Calculated properties

r²SCAN gives V8N [Fm-3m] an energy of formation of -0.17 eV per atom. PBEsol+U gives Lu2B [Fm-3m] a density of states within about 0.2 eV of the Fermi level of 0.774 states/eV per atom and a mean Fermi velocity of 3.573 10⁵ m/s. HSE06 gives Ba3MgCd2O6 [C2] a calculated band gap of 3.45 eV. r²SCAN+rVV10+SOC gives AlGa2PdPt2Ti3 [Amm2] (remark: doubtful: it includes the strain energy of another functional's geometry) an energy of formation of -0.84 eV per atom. HSE06+D3(BJ) predicts that Sn5PbAs6 [Cm] has an energy of formation of -0.02 eV per atom. PBEsol predicts that Ga5BP6 [Pmm2] has a longitudinal speed of sound in a polycrystal of 6.509 km/s, a transverse speed of sound in a polycrystal of 3.836 km/s and an elastic Debye temperature of 478.7 K. mTASK predicts that La3Ge [Pm-3m] has a density of states within about 0.2 eV of the Fermi level of 1.005 states/eV per atom. r²SCAN+rVV10+SOC predicts that SrCs2F4 [I4/mmm] (+1% (001) biaxial strain) has a calculated band gap of 6.38 eV. r²SCAN gives rock salt hafnium nitride ([001]–[110] shear strain: +5.4%) (remark: without LO-TO splitting) a top optical phonon of 497 cm⁻¹. r²SCAN predicts that Sc3Se2S2 [C2/m] has a lattice constant a of 12.35 Å, a lattice constant b of 3.723 Å, a lattice constant c of 6.575 Å, a density of 3.977 g/cm³, a mean distance to the nearest neighbour of 2.631 Å and a β of the conventional cell of 99.47 °. HSE06 predicts that Cu3Rh [Pmmm] has a density of states within about 0.2 eV of the Fermi level of 0.531 states/eV per atom and a mean Fermi velocity of 4.862 10⁵ m/s. HSE06 gives Y2Zr3Zn2 [R3m] a volume of 23.0 Å³ per atom. r²SCAN predicts that NbTa2AsP2 [Amm2] (-2% [001] uniaxial strain) has a lowest optical phonon at the zone centre (negative if imaginary) of 136.7 cm⁻¹. PBEsol gives TiGe [Cmcm] a lowest optical phonon at the zone centre (negative if imaginary) of 107.0 cm⁻¹. PBEsol predicts that GeSi5 [I-4m2] (-3% [110] uniaxial strain) (remark: without LO-TO splitting) has a top optical phonon of 499 cm⁻¹. rev-vdW-DF2 gives tin telluride [Cmc21] a volume of 32.2 Å³ per atom. Measurements on SnTe (Fm-3m) find a volume of 31.55 Å³/atom (diffraction).